Lattice constant a: theory against experiment

### U2Co3Ge (P63/mmc)
| source | value | notes |
|---|---|---|
| DFT (PBEsol) | 5.085 Å | calculated |
| experiment | 5.203 Å | polycrystal, powder X-ray diffraction |

### Na4OBr2 (I4/mmm)
| source | value | notes |
|---|---|---|
| hybrid DFT (HSE06) | 4.515 Å | calculated |
| DFT (LDA) | 4.395 Å | calculated |
| DFT (PBEsol) | 4.495 Å | calculated |
| experiment | 4.521 Å | X-ray diffraction |

### Zr5Pb3 (P63/mcm)
| source | value | notes |
|---|---|---|
| DFT (PBE) | 8.657 Å | calculated |
| DFT (LDA) | 8.482 Å | calculated |
| DFT (r2SCAN) | 8.623 Å | calculated |
| PBE0 | 8.589 Å | calculated |
| DFT (PBEsol) | 8.548 Å | calculated |
| experiment | 8.529 Å | diffraction |
| experiment | 8.53 Å | Mn5Si3 type |

### PrAu2Si2 (I4/mmm)
| source | value | notes |
|---|---|---|
| DFT (PBEsol) | 4.249 Å | calculated |
| experiment | 4.306 Å | ThCr2Si2-type tetragonal, 300 K, powder X-ray diffraction |
| experiment | 4.303 Å | diffraction |
| experiment | 4.289 Å | 1.5 K, neutron powder diffraction |

### Ca6FeN5 (P63/mcm)
| source | value | notes |
|---|---|---|
| DFT (r2SCAN) | 6.209 Å | calculated |
| experiment | 6.237 Å | - |

### LaRhIn (P-62m)
| source | value | notes |
|---|---|---|
| DFT (r2SCAN) | 7.648 Å | calculated |
| DFT (PBE) | 7.694 Å | calculated |
| experiment | 7.61 Å | Fe2P type |

### C15 ThRu2
| source | value | notes |
|---|---|---|
| DFT (r2SCAN) | 7.634 Å | calculated |
| DFT (PBEsol) | 7.569 Å | calculated |
| experiment | 7.649 Å | MgCu2 type |

### C14 HfFe2 (P63/mmc)
| source | value | notes |
|---|---|---|
| DFT (PBEsol) | 4.854 Å | calculated |
| DFT (PBE) | 4.939 Å | calculated |
| DFT (r2SCAN) | 4.983 Å | calculated |
| experiment | 4.978 Å | MgZn2 type (C14) |

### Ta4CoSi (P4/mcc)
| source | value | notes |
|---|---|---|
| DFT (r2SCAN) | 6.17 Å | calculated |
| experiment | 6.178 Å | polycrystal, 300 K, powder X-ray Rietveld |

### T2-V5B2Si
| source | value | notes |
|---|---|---|
| DFT (r2SCAN) | 5.758 Å | calculated |
| DFT (PBE) | 5.781 Å | calculated |
| DFT (PBEsol) | 5.74 Å | calculated |
| experiment | 5.81 Å | T2, X-ray powder diffraction |

### Heusler Pd2ZrAl
| source | value | notes |
|---|---|---|
| DFT (LDA) | 6.332 Å | calculated |
| DFT (PBEsol) | 6.385 Å | calculated |
| DFT (PBE) | 6.461 Å | calculated |
| hybrid DFT (HSE06) | 6.418 Å | calculated |
| SCAN | 6.397 Å | calculated |
| experiment | 6.394 Å | polycrystal, powder X-ray diffraction |
| experiment | 6.406 Å | L2_1 Heusler, polycrystal, powder XRD |
| experiment | 6.39 Å | L2_1, polycrystal, powder XRD Rietveld |

### Gd3MnGaS7 (P63)
| source | value | notes |
|---|---|---|
| PBE+U | 9.805 Å | calculated |
| experiment | 9.7 Å | - |

### double perovskite Cs2AgSbBr6 (Fm-3m)
| source | value | notes |
|---|---|---|
| DFT (PBE) | 11.37 Å | calculated |
| hybrid DFT (HSE06) | 11.31 Å | calculated |
| experiment | 11.158 Å | single crystal, single-crystal X-ray diffraction |

### epsilon-TaN (P-62m)
| source | value | notes |
|---|---|---|
| DFT (LDA) | 5.148 Å | calculated |
| DFT (r2SCAN) | 5.21 Å | calculated |
| DFT (PBE) | 5.23 Å | calculated |
| DFT (PBEsol) | 5.183 Å | calculated |
| experiment | 5.191 Å | ε, hexagonal |
| experiment | 5.185 Å | ε, hexagonal, powder, Debye-Scherrer X-ray diffraction |

### ZrTe3O8 (Ia-3)
| source | value | notes |
|---|---|---|
| DFT (r2SCAN) | 11.39 Å | calculated |
| DFT (PBE) | 11.62 Å | calculated |
| PBE0 | 11.46 Å | calculated |
| DFT (PBEsol) | 11.27 Å | calculated |
| B3LYP | 11.66 Å | calculated |
| experiment | 11.308 Å | 293 K, diffraction |

### YNiB4 (I4/mmm)
| source | value | notes |
|---|---|---|
| DFT (r2SCAN) | 7.511 Å | calculated |
| DFT (PBE) | 7.53 Å | calculated |
| experiment | 7.535 Å | 298 K |